Computed values

## HfTiNbN3 (No. 156), (11-20) surface plane, 4.6 Å film
r²SCAN results
specific surface energy: 2.76 J/m^2

## SrLaNiO4 (No. 107), (100) surface plane, 5.7 Å film
HSE results
theoretical bandgap: 0.00 eV

## BaH2O7Br2 (No. 15), Se dopant on an O site (site 4 of 4), 1 in 14
GGA-PBEsol results
remark: doubtful: this method may have relaxed the cell to another structure than the given one
substitution energy E_sub: 2.35 eV

## HfWSi, film, in (100) orientation,, about 10 Å thick, with Ti for the outermost Hf
GGA-PBEsol results
work function: 3.28 eV

## orthorhombic antiperovskite Ba3GeO, (001) surface plane, 7.4 Å film
GGA-PBEsol results
theoretical bandgap: 0.17 eV
experiment: Ba3GeO (Pnma): optical gap 0.58 eV (at an unstated temperature, by diffuse reflectance, on a polycrystal)

## awaruite (Ni3Fe), Re dopant on a Ni site, 1 in 24
GGA-PBEsol results
substitution energy E_sub: 0.73 eV

## La2AuIn8 (P4/mmm)
HSEsol results
N(E) within ~0.4 eV of E_F: 0.344 states/eV per atom

## ScPb2BiO6 (No. 14), (010) surface plane, 8.8 Å film
HSE results
specific surface energy: 0.82 J/m^2

## W5CrN6 (No. 156), neutral W vacancy defect (site 5 of 5), 48-atom cell
r²SCAN results
remark: doubtful
net magnetic moment of the simulation cell (spin only): 7.484 μ_B

## Cr5Al (No. 65)
r²SCAN results
remark: doubtful
formation energy: -0.08 eV/atom

## NaYP2O7 (No. 4)
GGA-PBEsol results
length of lattice vector a: 7.064 Å
length of lattice vector b: 5.367 Å
cell length c: 8.693 Å

## Ag4Al5 (No. 139), (100) surface plane, 8.6 Å film
r²SCAN results
specific surface energy: 0.87 J/m^2

## Sm3InN (Pm-3m), O substituting for N, 1 in 8
HSE results
net magnetic moment of the simulation cell (spin only): 129.3 μ_B
maximum spin magnetic moment on a single atom: 5.210 μ_B

## Ag2CuSn (No. 6)
PET-MAD-S 1.6 (machine-learned potential) results
formation energy: 0.08 eV/atom

## Mg6PSe5 (Cm), close pair
r²SCAN results
closest separation of the P atom pair: 2.348 Å

## Mo2SeTe3 (C2/m), sheet, 1 layer
HSE12 results
remark: doubtful
electron affinity: 3.52 eV